Calculated properties

Ti$_3$Ir (space group Immm) by r2SCAN -> volume per atom 16 Å³/atom; vs measured: Ti3Ir (Pm-3n): volume = 15.64 Å³/atom (diffraction)
AgTe$_5$ (space group Cmcm) by r2SCAN+rVV10 -> DOS(E$_F$) 0.53 per eV per atom
Sr$_3$P$_2$F (space group C2/c) by r2SCAN+rVV10 shifted to the HSE06 gap -> theoretical absorption threshold measured from the band-gap energy 0.15 eV, direct-transition absorption onset at α = 10 × 10⁴ cm⁻¹ 2.87 eV, optical absorption coefficient for vertical transitions at a wavelength of 589 nm 0.00 per μm, ideal solar cell efficiency for a 0.5 μm thick absorber with direct absorption only 16.1 %
SrZn$_2$As$_2$ (space group P$\bar{3}$m1) by r2SCAN -> elastic shear modulus 38.2 GPa, Young's modulus 95.0 GPa, Poisson's ratio ν 0.24, mass density 5.47 g cm⁻³, bulk modulus of elasticity 61.5 GPa, elastic anisotropy index Aᵁ 0.41
Na$_3$NiCr$_2$S$_6$ (space group C2/m) by r2SCAN -> E$_f$ -1.1 eV/atom
Tl$_2$Np$_2$TiSe$_6$ (space group C2/m) by r2SCAN+rVV10 -> E$_f$ -1.3 eV/atom
InSnSe$_3$ (space group P$\bar{1}$) by HSE06 -> theoretical band gap with SOC 0.00 eV
SrBi$_2$O$_4$ (space group R$\bar{3}$m) by r2SCAN+SOC -> valence-band spin splitting Δ$_v$ 0.00 meV, linear-in-k valence-band spin-splitting parameter 0.00 eV Å, SOC-induced conduction-band spin splitting 0.00 meV, SOC-induced spin-splitting parameter α (conduction band) 0.00 eV Å
La$_4$Pd$_3$Ag (space group Pmm2) by r2SCAN -> E$_f$ -0.7 eV/atom
Li2V(CO3)2 (space group P21/c) by r2SCAN+U shifted to the HSE06 gap -> b-axis refractive index at 589 nm 1.60, principal index of refraction at λ = 589 nm with vibration direction 12° from c 1.72, n(589 nm) at 17° from the a axis 1.77
spinel MnSc$_2$Se$_4$ by r2SCAN shifted to the HSE06 gap -> refractive index extrapolated to infinite wavelength 2.65, optical dielectric constant 7.03, real refractive index (589 nm) 2.97, direct-transition absorption onset at α = 1 × 10⁴ cm⁻¹ 2.51 eV, theoretical absorption threshold measured from the band-gap energy 0.62 eV, direct-transition absorption onset at α = 10 × 10⁴ cm⁻¹ 2.95 eV
Rb$_4$NaZn$_3$F$_{12}$ (space group Im$\bar{3}$m) by r2SCAN -> zinc site moment 0.12 Bohr magnetons
Ba$_8$Au$_2$Zn (space group P1) by r2SCAN -> volume per atom 48 Å³/atom
Bi(TeO$_3$)F (space group P2$_1$/m) by r2SCAN -> V$_{zz}$ at the F nucleus 10.1 ×10²¹ V/m², η of the EFG at F 0.05
Ca$_2$Ni$_4$AlSi$_3$ (space group P$\bar{4}$m2) by r2SCAN -> E$_f$ -0.6 eV/atom
La2Cu2Ag (space group P4/mbm) by r2SCAN -> closest Cu–Cu contact distance 2.51 Å, nearest-neighbour La–Cu distance 2.97 Å, nearest-neighbour Cu–Ag distance 3.10 Å
triclinic UNi₂Rb₂Te₄ (space group P-1, triclinic) by r2SCAN+rVV10 -> spacing between the uppermost valence band and the next one of like spin 0.08 eV
Y$_6$RuIn$_2$ (space group Pmm2) by r2SCAN -> mean atoms-in-molecules (AIM) charge on Y 1.28 e, mean atoms-in-molecules (AIM) charge on Ru -3.20 e, mean atoms-in-molecules (AIM) charge on In -2.25 e
Ca$_8$In$_3$ (space group P$\bar{1}$) by r2SCAN -> nearest-neighbour Ca–In distance 3.18 Å
IrIn$_2$Ga (space group I4$_1$/amd) by HSE06 -> theoretical E$_{gap}$ 0.7 eV
Sc$_4$AgAl$_3$ (space group Pmmm) by r2SCAN -> imaginary part of the interband dielectric function at 0.5 eV 25, imaginary part of the interband dielectric function at 0.75 eV 28, imaginary part of the interband dielectric function at 1 eV 25, imaginary part of the interband dielectric function at 1.25 eV 30, imaginary part of the interband dielectric function at 1.5 eV 30, imaginary part of the interband dielectric function at 2 eV 21
NZP-type KZr$_2$(AsO$_4$)$_3$ by r2SCAN -> bulk modulus of elasticity 105 GPa
UPdCu4 (space group F-43m) by r2SCAN -> N(E$_F$) including spin-orbit coupling 0.58 per eV per atom
Fe$_2$SnBr$_6$Cl$_2$ (space group P$\bar{3}$) by r2SCAN+U+rVV10 -> m* of holes parallel to the (001) plane 4.8 m_e, m$_h$* (∥ c) 3.5 m_e